compound & space group & case & method & result & measured \\
\hline
TiRaO3 & Pm-3m & - & PBEsol+U & calculated band gap 2.2 eV & - \\
BiLaBa2O6 & C2/m & under uniaxial strain of -1.5% in the [010] direction & PBEsol & energy relative to the unstrained cell 1.530 meV/atom; uniaxial stress, positive in tension -1.957 GPa & - \\
Ti2N & R-3m & at 8 GPa & PBEsol & volume 12 Å³ per atom & Ti2N (I41/amd) at ambient pressure: volume 12.58 Å³/atom (diffraction) \\
SrCaCu2 & Fm-3m & - & PET-MAD-S 1.6 (machine-learned potential) & energy of formation 0.1 eV per atom & - \\
ordered Ba0.75Ca0.25Se & P4/mmm & - & RPA@r²SCAN & energy of formation -2.3 eV per atom & - \\
KLiO & Cmce & +2.25% shear strain between [100] and [010] & r²SCAN & lowest optical phonon at the zone centre (negative if imaginary) 31.77 cm⁻¹; mean electronic relative permittivity 2.836; long-wavelength refractive index (mean over directions) 1.684 & - \\
K2HgSiS4 & I-42m & - & r²SCAN & calculated smallest direct gap 1.806 eV & - \\
Ta3In & P4/mmm & - & PET-MAD-S 1.6 (machine-learned potential) & elastic constant C44 76.88 GPa; Poisson's ratio (Hill average) 0.314; longitudinal speed of sound in a polycrystal 3.914 km/s; transverse speed of sound in a polycrystal 2.039 km/s; elastic Debye temperature 256.1 K & - \\